- CsPS<sub>3</sub> (Immm), neutral Cs vacancy defect (VCs), 40-site supercell: HSE06 (remark: doubtful: the k-mesh, or the interpolation on it, may be too coarse) calculated largest energy gap near the Fermi level 2.962 eV
- half-Heusler lithium zinc arsenide (F-43m), neutral As self-interstitial (As<sub>i</sub>), 48-site supercell: HSE06 (remark: doubtful) calculated largest energy gap near the Fermi level 0.397 eV; vs observed: undoped LiZnAs (F-43m): band gap 1.51 eV (300 K, optical absorption edge)
- Pb<sub>7</sub>S<sub>6</sub>Te (R-3m): HSEsol calculated largest energy gap near the Fermi level 0.780 eV, calculated energy gap between occupied and unoccupied states 0.780 eV
- Cu2HgGeS3Te (Cm), P substituting for Te, 1 in 4: HSE06 calculated largest energy gap near the Fermi level 0.865 eV
- NaIn<sub>2</sub>GaF<sub>6</sub> (Fm-3m): DD-RSH-CAM calculated largest energy gap near the Fermi level 5.286 eV, calculated energy gap between occupied and unoccupied states 5.286 eV
- Al2B5N7 (Cm): HSE06 calculated largest energy gap near the Fermi level 3.116 eV, calculated energy gap between occupied and unoccupied states 3.116 eV
- K<sub>2</sub>CdN<sub>12</sub> (C2/m), neutral O in an interstitial position (O<sub>i</sub>), 45-site supercell: HSE06 (remark: doubtful) calculated largest energy gap near the Fermi level 2.018 eV
- NaScIn<sub>2</sub>Cl<sub>6</sub> (R3): LDA calculated largest energy gap near the Fermi level 2.978 eV, calculated energy gap between occupied and unoccupied states 2.978 eV